formula  space group  system  theory  volume [Å³ per atom]  measured
ordered Mg$_{0.2}$Zn$_{0.8}$S$_{0.6}$Se$_{0.4}$  R3m, #160  +1.2% uniaxial strain along [1-100]  AM05  22  -
O2 Pb1 Se1 Zr1  P4/mmm, #123  at 12 GPa  PBE  17  -
Bi2 Cu1 Sn1  C2/m, #12  at 0.5 GPa  PBE  27  -
Cu2 O4 Si1 Zn1  P$\bar{3}$m1, #164  -  MACE-MPA-0 (machine-learned potential)  11  -
ordered Cd$_{0.5}$Hg$_{0.5}$S  P3m1, #156  -  optB88-vdW  27  -
Cd2 Te3 Zn1  I$\bar{4}$m2, #119  at 4 GPa  SevenNet-0+D3(BJ) (machine-learned potential)  30  -
In5BP6  Cm  -  PET-OMat-S (machine-learned potential)  23  -
ordered ZnGe$_{0.5}$Si$_{0.5}$N$_{2}$  Pc, #7  +2.4% uniaxial strain along [001]  PBEsol  11  -
ordered Hf$_{0.5}$Zr$_{0.25}$Ti$_{0.25}$O$_{2}$  I$\bar{4}$2m, #121  -1% uniaxial strain along [110]  PET-OMAD-S (machine-learned potential)  11  -
hcp Fe  -  -  PET-OMAD-S (machine-learned potential)  10  Fe (Im-3m): volume 11.78 Å³/atom (diffraction)
Ag1 As3 Cu4 S4  Pm, #6  -  PET-MAD-S 1.6 (machine-learned potential)  19  -
Al1 Ca2 O6 Ta1  I4/m, #87  at 12 GPa  LDA  10  -
W2AlN3  Immm  at 16 GPa  PET-MAD-S 1.6 (machine-learned potential)  9  -
orthorhombic perovskite BaTiO$_{3}$  -  +1% biaxial strain in the (001) plane  SevenNet-l3i5 (machine-learned potential)  14  unstrained BaTiO3 (Amm2): volume 12.87 Å³/atom (diffraction)
Pb1 S3 Ti1  Pm$\bar{3}$m, #221  -  PET-OMAD-S (machine-learned potential)  21  -
fluorite CaF$_{2}$  -  -  PBE  14  volume 13.59 Å³/atom (diffraction)
GaAl3O6  Cm  -1% uniaxial strain along [100]  PBE  10  -
ZrTe  P-6m2  +1.5% biaxial strain in the (0001) plane  MACE-MPA-0 (machine-learned potential)  24  unstrained ZrTe (P-6m2): volume 23.68 Å³/atom (diffraction)
O6 Sc2 Si1 Zn1  P2$_{1}$/c, #14  -  SevenNet-0+D3(BJ) (machine-learned potential)  10  -
Y2PtPdBi2  R3m  -  PET-OMat-S (machine-learned potential)  26  -
O6 Pb2 Sc1 Ta1  Amm2, #38  -  PBE  14  -
Ag1 Al1 S1 Se1  R3m, #160  -3% biaxial strain in the (0001) plane  revPBE+D3(BJ)  22  -
C1 Si5 Sn2  Pm, #6  -  GFN1-xTB (tight binding)  20  -
rhombohedral Al4C3  R-3m  +1.6% biaxial strain in the (0001) plane  PBE+D3  12  unstrained Al4C3 (R-3m): volume 11.42 Å³/atom (diffraction)
Ag3 K3 P2  Pmmm, #47  -  SevenNet-0 (machine-learned potential)  36  -
Zn5S4Te  I-4m2  +1.5% biaxial strain in the (001) plane  Stillinger-Weber (force field)  22  -
C2 Si1 Zr1  Cm, #8  -  PBE  12  -
inverse perovskite Sr$_{3}$SnO  -  -  optB86b-vdW  27  -
N6 Nb5  P6$_{3}$/mcm, #193  -  PET-OMat-S (machine-learned potential)  11  volume 11.02 Å³/atom (diffraction)
inverse perovskite LiBaF$_{3}$  -  -  PBE  13  -
AgCu2Al  R-3m  at 8 GPa  optB88-vdW  13  -
B3 Cr5  I4/mcm, #140  -  PBE  9  volume 9.91 Å³/atom (diffraction)